First-principles data

We ran vdW-DF-cx on rock-salt GaTe (ε_[001] = -0.75%, uniaxial) and found that its density of states within about 0.2 eV of the Fermi level is 0.413 states/eV per atom, its mean Fermi velocity is 11.05 10⁵ m/s, its energy relative to the unstrained cell is 0.404 meV/atom and its uniaxial stress, positive in tension is -0.750 GPa.

We ran SevenNet-l3i5+D3(BJ) (machine-learned potential) on CdHgZn2Se4 [Pm] and found that its shear modulus (Hill average) is 15.26 GPa, its Young's modulus (Hill average) is 41.86 GPa, its Poisson's ratio (Hill average) is 0.372, its longitudinal speed of sound in a polycrystal is 3.495 km/s, its transverse speed of sound in a polycrystal is 1.578 km/s and its elastic Debye temperature is 179.4 K.

When BiIn3Au2Pd10 [Pmmm] is calculated with hybrid DFT (HSE06), the calculated band gap is 0.00 eV.

We ran HISS on AgInSe2 [R-3m] and found that its volume is 22.5 Å³ per atom. As measured, AgInSe2 (I-42d) has a volume of 27.27 Å³/atom (diffraction).

When PdIn [Pm-3m] is calculated with HSEsol, the volume is 16.9 Å³ per atom.

When BiInCsH [P3m1] is calculated with MACE-MPA-0 (machine-learned potential), the shear modulus (Hill average) is 10.75 GPa, the Young's modulus (Hill average) is 27.66 GPa, the elastic constant C11 is 43.47 GPa, the elastic constant C12 is 17.58 GPa, the elastic constant C13 is 15.16 GPa and the elastic constant C33 is 22.99 GPa.

We ran PET-OMAD-S (machine-learned potential) on ordered In0.5Al0.5As0.5Sb0.5 [Pmc2_1] and found that its volume is 28.4 Å³ per atom.

When β-cristobalite-type GeO2 [I-42d] is calculated with DFT (r2SCAN), the bulk modulus is 28 GPa. In experiments on GeO2 (P42/mnm), the bulk modulus is 259 GPa (single crystal, ultrasonics).

When Na9PTe3 [Pm-3m] is calculated with hybrid DFT (HSE06), the calculated smallest direct gap is 1.488 eV.

We ran hybrid DFT (HSE06) on MnMg7O8 [P4/mmm] (ε_[110] = -1%, uniaxial) and found that its net magnetic moment is 0.31 μB per atom.

We ran PET-OMat-S (machine-learned potential) on Hg3S2Se [R3m] (constrained to the Cd3S2Se lattice) and found that its shear modulus (Hill average) is 15.48 GPa, its Young's modulus (Hill average) is 42.43 GPa, its elastic constant C11 is 76.43 GPa, its elastic constant C12 is 46.64 GPa, its elastic constant C13 is 39.82 GPa and its elastic constant C33 is 86.59 GPa.

We ran DFT (r2SCAN) on ordered Al0.5In0.5Se [R3m] and found that its volume is 23.3 Å³ per atom.